| compound | symmetry | system | observed | functional | result |
|---|---|---|---|---|---|
| Sr2AlSbO6 | I4/mmm | share: 28 | - | PBE0 with 28% exact exchange | band gap by PBE0 with 28% exact exchange 4.85 eV |
| InHS2 | Pmn2_1 | - | - | DFT-r2SCAN | largest coupling of a longitudinal thickness vibration 8.4 %; largest longitudinal piezoelectric strain coefficient 17.0 pC/N; largest longitudinal piezoelectric stress coefficient 1.06 C/m²; largest longitudinal piezoelectric voltage coefficient 95.4 mV m/N; hydrostatic piezoelectric coefficient 12.9 pC/N; largest piezoelectric shear coefficient 21.7 pC/N |
| L12 TiPd3 | Pm-3m | - | - | DFT-r2SCAN | density 10.33 g/cm³; energy above competing phases 9 meV/atom; cohesive energy 4.90 eV/atom; states at Fermi level 0.30 per eV per atom |
| LaOCl | R-3m | - | LaOCl (P4/nmm): volume = 19.46 Å³/atom (diffraction) | DFT-r2SCAN | volume 23.5 Å³ per atom |